InGaS3 [P61] (-4.5% uniaxial strain along [0001], other dimensions held) was studied in HSE12s, where its calculated direct band gap equals 3.421 eV. In the lab, unstrained InGaS3 (P61) shows a band gap of 2.73 eV (imaging spectroscopic ellipsometry).
Within r2SCAN-L, MoCo2Pt [P4/mmm] (remark: doubtful) is found to have an average volume per atom of 12.9 Å³/atom.
F [Fmmm] (at p = 2 GPa) was studied in HSE06+D3, where its calculated direct band gap equals 5.628 eV and its harmonic average of the effective mass of holes over crystal directions equals 3.148 m0.
Within MACE-MPA-0 (machine-learned potential), Ti4MnCu3 [P4/mmm] is found to have a Voigt–Reuss–Hill shear modulus of 39.82 GPa, an E_VRH of 107.9 GPa, an elastic stiffness coefficient c11 of 157.3 GPa, an elastic stiffness coefficient c12 of 94.66 GPa, an elastic stiffness coefficient c13 of 114.2 GPa and an elastic stiffness coefficient c33 of 154.2 GPa.
MoSeTe [Cm] (biaxially strained by -1% in the (100) plane) was studied in LDA, where its average volume per atom equals 22.0 Å³/atom.
Within HSE06@PBE, NaAuO2 [Cmcm] ([010] axis strained uniaxially by +3%) is found to have a calculated band gap Eg of 2.88 eV.
ordered NiSi0.5Ge0.5 [Fm-3m] was studied in MACE-MPA-0 (machine-learned potential), where its lowest ω_opt(Γ) (< 0 if imaginary) equals 82.33 cm⁻¹.
Mn2Fe3Pt2Ni3 [P4/mmm] was studied in PBEsol+DMFT (remark: not the ground state), where its highest long-lived on-site d-electron moment in the paramagnetic (PM) phase equals 3.491 Bohr magnetons and its maximum equal-time d-shell moment equals 3.664 Bohr magnetons.
Within HSE06, CsNaCd2Sb2 [P-3m1] (+1.5% uniaxial strain along [1-100]) (remark: doubtful) is found to have a calculated band gap Eg of 0.32 eV.
WMo2Co [R-3m] was studied in MVS, where its mean density of states in a window of roughly ±0.2 eV centred on EF equals 0.812 states/eV per atom, its average Fermi velocity equals 4.709 10⁵ m/s, its spin polarization near the Fermi level equals -5.44 % and its largest on-site spin moment equals 1.743 Bohr magnetons.
Within r2SCAN+D3(BJ), GaS [R-3m] ([11-20] axis strained uniaxially by +2.4%) is found to have an average volume per atom of 21.8 Å³/atom. In experiments on unstrained GaS (P63/mmc), the volume is 21.57 Å³/atom (diffraction).
Cu2CdSiS2Se2 [Fmm2] was studied in LDA, where its conduction-band effective mass equals 0.12 m0.
LiGeNO [Pmmn] was studied in HSE06, where its calculated direct band gap equals 3.346 eV.
Rh5Ag3 [Pmm2] (on the lattice of Co5Ag3) was studied in PBEsol, where its mean density of states in a window of roughly ±0.2 eV centred on EF equals 1.174 states/eV per atom.
Within TM, UPt [Cmcm] (+3.6% biaxial strain in the (001) plane, other dimensions held) is found to have a mean density of states in a window of roughly ±0.2 eV centred on EF of 2.164 states/eV per atom, an average Fermi velocity of 1.529 10⁵ m/s and a spin polarization near the Fermi level of 45.90 %.
LiAs3O8 [C2/m] was studied in evGW@r2SCAN, where its calculated band gap Eg equals 4.93 eV.